Task: estimate the DFT (PBE) result for orthorhombic MnFe2Pd4Ni5 [Pmm2, #25] ((001) biaxial strain, ε = +2%).
Answer: net spin moment 1.20 μ_B/atom

Q: What does PBE+U give for triclinic CaMn2Si2O8 [P1, #1]?
A: The cell length a is 5.020 Å, the cell parameter along the b axis is 5.064 Å and the unit-cell parameter c is 7.670 Å.

Q: What does DFT (r2SCAN) give for CsCl-type YZn (at 2 GPa)?
A: The computed band gap Eg is 0.00 eV.
As measured, YZn (Pm-3m) at ambient pressure has a band gap of 0 eV (a metal, no gap).

Q: What does DFT (PBEsol) give for hexagonal MoVP2I2 [P-6m2, #187] (remark: doubtful)?
A: The net spin moment is 0.38 μ_B/atom.

Q: What does HSE06@PBE give for tetragonal Ba3HfSn2O9 [P4/mmm, #123] (uniaxial strain ∥ [110]: -1%)?
A: The computed direct band gap is 3.539 eV.

Q: What does DFT (PBE) give for In2GaAlSb4 [Fmm2]?
A: The longest Al bond length in the first coordination shell is 2.724 Å.

Task: estimate the AM05 result for tetragonal TiWRu2 [P4/mmm, #123] (keeping the TiNbRu2 lattice).
Answer: near-Fermi-level density of states (DOS, window half-width ≈ 0.2 eV) 0.915 states/eV per atom and ⟨vF⟩ 3.263 10⁵ m/s

Q: What does DFT (PBEsol) give for tetragonal CdF2 [P42/mnm, #136] (remark: doubtful)?
A: The directional harmonic mean hole mass ⟨1/mh*⟩⁻¹ is 2.448 m0.

Q: What does DFT (r2SCAN) give for tetragonal In2GaP2As [I-4m2, #119]?
A: The average volume per atom is 24.7 Å3/atom.

Q: What does DFT (r2SCAN) give for tetragonal Mg2Ni2Sn [P4/mbm, #127] (remark: doubtful: it includes the strain energy of another functional's geometry)?
A: The E_form is -0.15 eV/atom.

Q: What does MACE-MPA-0+D3(BJ) (machine-learned potential) give for HfZrCl8 [P2] (at 4 GPa)?
A: The average volume per atom is 23.7 Å3/atom.

Q: What does DFT (PBE) give for SnGeSeTe [Amm2]?
A: The E_form is -0.24 eV/atom.

Q: What does DFT (PBE) give for tetragonal MoSi2 (remark: without LO-TO splitting)?
A: The ω_max(Γ) is 422 cm⁻¹.
Experiment gives it a highest zone-centre phonon of 440 cm⁻¹ (Raman scattering).

Q: What does DFT (PBEsol) give for tetragonal Ba3ZrSn2O9 [P4/mmm, #123]?
A: The average volume per atom is 14.2 Å3/atom.

Q: What does optB86b-vdW give for orthorhombic Ba2OI2 [Ibam, #72]?
A: The computed band gap Eg is 3.02 eV.

Q: What does SevenNet-0 (machine-learned potential) give for monoclinic Sn2Ge3Pb3 [Pm, #6]?
A: The arithmetic mean of the Voigt and Reuss shear moduli is 7.68 GPa and the Young's modulus E in the Hill approximation is 21.56 GPa.

Task: estimate the DFT (r2SCAN) result for orthorhombic ordered NaMnP0.25As0.75 [Pmm2, #25] (spin-polarized, FM) (remark: doubtful: it includes the strain energy of another functional's geometry).
Answer: E_form -0.39 eV/atom

Task: estimate the MACE-MPA-0 (machine-learned potential) result for CdCO3 [R-3c] (on the lattice of MgCO3) (remark: without LO-TO splitting).
Answer: ω_max(Γ) 1544 cm⁻¹

Task: estimate the r2SCAN+rVV10 result for GeSn3O8 [Immm].
Answer: effective mass of electrons 0.22 m0

Q: What does PBE+U give for MnCr2O4 [I41/amd]?
A: The cell length a is 6.091 Å and the unit-cell parameter c is 8.546 Å.

Task: estimate the DFT (PBEsol) result for trigonal MgZn5O6 [P3m1, #156] ((0001) biaxial strain, ε = +2%).
Answer: computed direct band gap 0.881 eV

Task: estimate the DFT (PBEsol) result for TiBiFe2O6 [R3].
Answer: cell length a 5.270 Å, unit-cell parameter c 14.06 Å, density ρ 6.845 g/cm3, average nearest-neighbor distance 1.984 Å, shortest bond length from Bi to its first coordination sphere 2.276 Å and longest Bi bond length in the first coordination shell 2.456 Å

Task: estimate the PBE+D3(BJ) result for corderoite (Hg3S2Cl2) [I213] (at 1 GPa) (remark: without LO-TO splitting).
Answer: ω_max(Γ) 301 cm⁻¹

Q: What does PBE+D3(BJ) give for trigonal PtSeTe [P3m1, #156] (at 1.5 GPa) (remark: without LO-TO splitting)?
A: The ω_max(Γ) is 192 cm⁻¹.

Q: What does DFT (PBE) give for trigonal RbAu3AsI [P3m1, #156]?
A: The average volume per atom is 35.7 Å3/atom.

Task: estimate the rev-vdW-DF2 result for rhombohedral MnNiTe2 [R3m, #160].
Answer: near-Fermi-level density of states (DOS, window half-width ≈ 0.2 eV) 0.474 states/eV per atom, ⟨vF⟩ 4.184 10⁵ m/s, spin polarization around the Fermi energy 32.66 % and maximum local spin moment 3.244 Bohr magnetons

Q: What does DFT (PBEsol) give for a 2D slab of ReNbS2Te2 (+2.4% equibiaxial in-plane strain) (remark: doubtful)?
A: The electron affinity (EA) is 3.90 eV.

Task: estimate the rev-vdW-DF2 result for trigonal ordered Ga1.5In0.5BN3 [P3m1, #156].
Answer: density ρ 5.334 g/cm3, average nearest-neighbor distance 1.857 Å, cell length a 2.877 Å, unit-cell parameter c 18.66 Å and average nearest-neighbor distance at the 4-coordinate In site 2.446 Å

Q: What does SevenNet-0 (machine-learned potential) give for monoclinic AgP2 [P21/c, #14]?
A: The lowest q = 0 optical phonon frequency ν_opt (minus sign if imaginary) is 45.50 cm⁻¹.

Task: estimate the HSE06@PBE result for HfSi2O6 [C222].
Answer: computed band gap Eg 6.64 eV

Q: What does EAM (force field) give for orthorhombic FePt2Ni9 [Cmmm, #65] ((001) biaxial strain, ε = +3%)?
A: The average volume per atom is 11.4 Å3/atom.

Task: estimate the MACE-MPA-0 (machine-learned potential) result for tetragonal SrFe2As2 [I4/mmm, #139].
Answer: average volume per atom 18.0 Å3/atom
As measured, it has a volume of 19.04 Å³/atom (diffraction).